DFT results

| formula | space group | case | lab value | theory | remark | calculated E<sub>g</sub> (direct) [eV] |
|---|---|---|---|---|---|---|
| ZrSSe | P3m1 | sheet, 1 layer | - | HSE06@PBE | doubtful: differences from other cells or methods may come from unequal k-meshes, smearings or other settings | 2.317 |
| K<sub>2</sub>HCl | R-3m | - | - | hybrid DFT (HSE06) | - | 5.228 |
| W2MoS3Se3 | Cm | sheet, 2 layers | - | DFT (LDA) | - | 1.547 |
| wurtzite AlN(10-10) surface | P6<sub>3</sub>mc | 10.9 Å film | bulk AlN (2H wurtzite, P63mc): band gap = 6.3 eV (direct) | DFT-PBE | - | 2.697 |
| stishovite (SiO<sub>2</sub>) | P4<sub>2</sub>/mnm | (100) facet, 8.5 Å film | bulk SiO2 (P42/mnm): optical gap = 8.75 eV (single crystal, 290 K, optical absorption threshold) | HSE06@PBE | - | 6.512 |
| Cs2O | R-3m | (11-20) surface, 4.2 Å film | bulk Cs2O (R-3m): smallest direct gap = 2.2 eV (powder, 4.2 K, optical absorption) | HSE06@PBE | - | 1.950 |
| ZnCd<sub>2</sub>Te<sub>3</sub>(11-20) surface | P3m1 | 6.9 Å film | - | DFT-PBE | - | 1.530 |
| zinc-blende SiGe(110) surface | - | 7.9 Å film, hydrogen-capped | - | hybrid DFT (HSE06) | - | 1.924 |
| VTaO<sub>5</sub>(010) surface | P2<sub>1</sub>/m | 3.7 Å film | - | hybrid DFT (HSE06) | - | 3.304 |
| AlGa<sub>2</sub>In<sub>2</sub>P<sub>5</sub>(11-20) surface | R3m | 6.0 Å film | - | DFT (r2SCAN) | - | 0.894 |
| ZB InP(110) surface | - | 10.4 Å film | bulk InP (zincblende, F-43m): band gap = 1.42 eV | PBE0@PBE | - | 2.429 |
| Pb2SSe | Pmn21 | (100) surface, 4.3 Å film | bulk PbS0.5Se0.5 (alloy, Fm-3m): band gap = 0.33 eV (300 K) | hybrid DFT (HSE06) | - | 2.386 |
| SbVC<sub>2</sub> | R3m | freestanding sheet, 3 layers | - | PBE+D3(BJ) | doubtful: the gap is so narrow that the bands may be crossed or inverted | 0.819 |
| Pb<sub>2</sub>SeTe(001) surface | P-1 | 14.5 Å film | bulk PbSe0.5Te0.5 (alloy, Fm-3m): band gap = 0.3 eV (300 K, optical gap) | HSE06@PBE | - | 0.951 |
| InAl2N3 | P3m1 | (11-20) surface, 8.1 Å film | - | DFT-PBE | - | 1.040 |
| Ge<sub>2</sub>BiSb<sub>3</sub>Te<sub>8</sub> | Pm | freestanding sheet, 1 layer | - | HSE06@PBE | - | 0.902 |
| Cr<sub>2</sub>NCl(11-20) surface | P3m1 | 4.7 Å film | - | DFT-PBEsol | doubtful: the gap is so narrow that the bands may be crossed or inverted | 0.079 |
| PtSnSe<sub>4</sub> | P2/m | freestanding sheet, 2 layers | - | optB88-vdW | - | 1.105 |
| HgSbS<sub>3</sub> | P-1 | freestanding sheet, 1 layer | - | HSE06@PBE | - | 2.190 |
| half-Heusler MgLiAs(110) surface | - | 11.0 Å film | - | HSE06@PBE | - | 2.061 |
| GaAlSc<sub>4</sub>N<sub>6</sub>(010) surface | C2/m | 9.2 Å film | - | r2SCAN0 | - | 2.936 |
| Cd3S2Se | Imm2 | (010) surface, 18.8 Å film | - | HSE06@PBE | - | 1.922 |
| CaSO<sub>4</sub>(110) surface | F-43m | 12.0 Å film | - | HSE06@PBE | - | 6.552 |
| PbSnS2 | Amm2 | (010) surface, 4.1 Å film | - | HSE06@PBE | doubtful | 2.057 |